Computed values

When a (110) slab of zinc sulfide (ZnS) (ca. 10 Å thick, outermost sulfur exchanged for oxygen) is calculated with HSE06+D3(BJ), the calculated band gap is 2.50 eV.
When Ni$_2$InSb (Pmn2$_1$) is calculated with PBEsol, the volume is 16.0 Å³/atom.
We ran rigid-ion Morse (force field) on MgZnSn2O6 (R3) and found that its shear modulus (Hill average) is 64.34 GPa, its Young's modulus (Hill average) is 168.8 GPa, its elastic constant C11 is 288.2 GPa, its elastic constant C12 is 115.1 GPa, its elastic constant C13 is 81.43 GPa and its elastic constant C33 is 228.0 GPa.
We ran PBE on a neutral Mg vacancy (site 2 of 2) in Mg3Zn2O5 (R-3m) (40-atom cell, from the pure elements) (remark: doubtful: it includes the strain energy of another functional's geometry) and found that its formation energy is 7.51 eV.
When HfZr$_3$O$_8$ (P$\bar{4}$m2) is calculated with r2SCAN+D3(BJ)-ATM, the calculated band gap is 4.66 eV.
We ran HSE06+D3(BJ)-ATM on defect chalcopyrite mercury gallium selenide and found that its calculated widest gap near the Fermi level is 1.858 eV and its calculated gap between filled and empty levels is 1.858 eV. In experiments on it, the band gap is 1.95 eV.
When L12 PtAu3 (Pm-3m) is calculated with SevenNet-l3i5 (machine-learned potential), the volume is 17.3 Å³/atom.
We ran r2SCAN+rVV10 on Ni$_3$PtSi$_4$ (Pm) and found that its density of states within about 0.4 eV of the Fermi level is 0.271 states/eV per atom.
When Te$_7$Se$_5$ (P1) is calculated with PBE+D3 (remark: doubtful: it includes the strain energy of another functional's geometry), the formation energy is 0.02 eV/atom.
When a (010) slab of WMo$_2$ (approx. thickness: 9 Å, orientation: {110} (parent cubic basis), substitution: Ru for outermost Mo) is calculated with LDA, the calculated band gap is 0.00 eV.
We ran HSE03 on NaLiMgMn$_3$O$_8$ (R3m) (remark: doubtful: it includes the strain energy of another functional's geometry) and found that its energy of mixing from Li2MgMn3O8 and Na2MgMn3O8 in the R-3m structure is 5.533 meV/atom.
When a neutral Mo vacancy (site 2 of 4) in MoSTe (P3m1) (36-atom cell, from the pure elements) is calculated with PET-OMat-S (machine-learned potential) (remark: doubtful: it includes the strain energy of another functional's geometry), the formation energy is 3.59 eV.
When Si substituting for Ge in SrPd$_2$Ge$_2$ (I4/mmm) (1-in-10 replacement) is calculated with PET-MAD-S 1.6 (machine-learned potential), the substitution energy is -0.14 eV.
We ran optB86b-vdW on Co substituting for Pd in cubic palladium diselenide (25% Co-doped) and found that its density of states within about 0.4 eV of the Fermi level is 0.621 states/eV per atom.
We ran LDA on a (0001) slab of lithium niobate (LiNbO$_3$) (ca. 9 Å thick, outermost lithium exchanged for sodium) and found that its calculated band gap is 4.01 eV.
We ran PBEsol on InGa$_5$N$_6$ (Cm) and found that its volume is 12.0 Å³/atom.
When Ti$_2$NbCN$_2$(0 0 1) (Immm) (t$_{film}$ = 18.3 Å) is calculated with PBEsol, the density of states within about 0.2 eV of the Fermi level is 0.418 states/eV per atom.
We ran PET-OMat-S (machine-learned potential) on Na$_3$AlGeSe (Ima2) and found that its formation energy is -0.47 eV/atom.
When Sn substituting for Al (next to 1 Al and 3 S) in Al2SeS (P-6m2) (1 in 16) is calculated with PBE+D3(BJ), the lattice constant a is 3.648 Å, the lattice constant c is 15.97 Å, the mean distance from the doped site to its 4 nearest neighbours is 2.582 Å and the change in volume per atom is 0.511 %.
When MgCd$_2$Zn$_3$O$_6$ (C2) is calculated with MACE-MPA-0 (machine-learned potential), the shear modulus (Hill average) is 31.04 GPa, the Young's modulus (Hill average) is 84.94 GPa, the highest zone-centre vibration of the computed cell is 489.9 cm⁻¹, the energy of mixing from CdZnO2 and MgZnO2 in the P-4m2 structure is 5.482 meV/atom, the Poisson's ratio (Hill average) is 0.368 and the longitudinal speed of sound in a polycrystal is 5.230 km/s.
When Mg$_2$PCl(11$\bar{2}$0) (P$\bar{6}$m2) (t$_{film}$ = 9.0 Å) is calculated with PBEsol, the calculated smallest direct gap is 1.762 eV.
We ran PBEsol on Ni2TlS2 (I4/mmm) and found that its volume is 17.3 Å³/atom. As measured, it has a volume of 18.36 Å³/atom (diffraction).
When Sb substituting for Sn (next to 5 S and 1 Se) in Sn2S3Se (Ima2) (1 in 8) is calculated with LDA (remark: doubtful: it includes the strain energy of another functional's geometry), the substitution energy is 0.86 eV.
We ran EAM (force field) on body-centered cubic gold and found that its volume is 17.3 Å³/atom. Measurements on Au (Fm-3m) find a volume of 16.88 Å³/atom (293 K, diffraction).
We ran PBEsol on a (110) slab of lead selenide (PbSe) (ca. 9 Å thick, outermost lead exchanged for germanium) and found that its ionization potential is 5.20 eV.
When the (11-20) surface of CuCrS2 (R3m) (3.5 Å film) is calculated with LDA+U (remark: doubtful: it includes the strain energy of another functional's geometry), the surface energy is 0.76 J/m2.
We ran LDA on titanium dioxide (TiO$_2$) (I4/mmm) and found that its lattice constant a is 8.579 Å and its lattice constant c is 3.743 Å.
When Sb substituting for As in Ga$_4$AsP$_3$ (P$\bar{4}$3m) (1-in-4 replacement) is calculated with PBEsol, the substitution energy is 0.78 eV.
When VTaC$_2$ (P$\bar{6}$) is calculated with revTPSS, the density of states within about 0.4 eV of the Fermi level is 0.489 states/eV per atom.
When the neutral H interstitial in Ti$_2$CN (R$\bar{3}$m) (28-atom supercell, elemental reference states) is calculated with LDA (remark: doubtful: it includes the strain energy of another functional's geometry), the formation energy is 0.90 eV.
When P substituting for C (next to 6 W) in TiW$_3$C$_2$N$_2$ (P3m1) (1-in-8 replacement) is calculated with PBEsol, the density of states within about 0.4 eV of the Fermi level is 0.358 states/eV per atom.
We ran r2SCAN on F substituting for N in LaNiBN (P4/nmm) (25% F-doped) and found that its density of states within about 0.4 eV of the Fermi level is 0.441 states/eV per atom.